DFT-LDA predicts that rhombohedral V2MoN3 (R32) has an average volume per atom of 9 Å3/atom. MACE-MPA-0 (machine-learned potential) predicts that orthorhombic Li2Pb (Cmcm) has an average volume per atom of 21 Å3/atom. HISS gives rhombohedral Ag2Ga2Se3Te (R3m) a theoretical Eg of 0.0 eV. DFT (r2SCAN) gives tetragonal NbTiSi (I4/mmm) (in the ZrTiSi lattice) an average nearest-neighbor distance ⟨dNN⟩ of 2.720 Å and a mean distance between the niobium site and the 5 closest atoms of 2.753 Å. PET-MAD-S 1.6 (machine-learned potential) gives orthorhombic LiRh2Si (Immm) an average volume per atom of 12 Å3/atom. DFT (r2SCAN) predicts that rhombohedral barium titanium oxide has a theoretical Eg of 2.9 eV. Experimentally, BaTiO3 (P4mm) has a band gap of 3.2 eV. sX-LDA gives rhombohedral RuAlCl6 (R-3m) ([0001] axis strained uniaxially by +2%) (remark: not the ground state) a net magnetization of 0.0 Bohr magnetons per atom. DFT (PBEsol) gives fluorite-type lanthanum dihydride (under biaxial strain of +1% in the (110) plane) a ρ(300 K) of 16 μΩ cm. When unstrained LaH2 (Fm-3m) is measured, the resistivity is 30 μΩ cm (295 K).